DFT results

At the PET-OMat-S (machine-learned potential) level, Li2VNbSe6 in P4/m shows an elastic stiffness coefficient c44 of 0.42 GPa.
According to GFN1-xTB (tight binding), Bi₂Te₃ in R3̄m, rhombohedral has an elastic stiffness coefficient c44 of 33.37 GPa and a ν_H of 0.367. As measured, Bi2Te3 (R-3m) has a C44 of 27.4 GPa (at room temperature, on a single crystal).
According to DFT (PBEsol), B2 HfPt in Pm-3m has an elastic stiffness coefficient c44 of 50.70 GPa, a ν_H of 0.421, a longitudinal wave velocity of the polycrystalline aggregate of 3.725 km s⁻¹, a v_t (polycrystal) of 1.377 km s⁻¹ and a Θ_D (elastic) of 178.4 K.
At the MACE-MPA-0 (machine-learned potential) level, In₃O₆Sc in R3, rhombohedral shows an elastic stiffness coefficient c44 of 63.53 GPa, a ν_H of 0.318, a longitudinal wave velocity of the polycrystalline aggregate of 6.239 km s⁻¹, a v_t (polycrystal) of 3.224 km s⁻¹ and a Θ_D (elastic) of 457.8 K.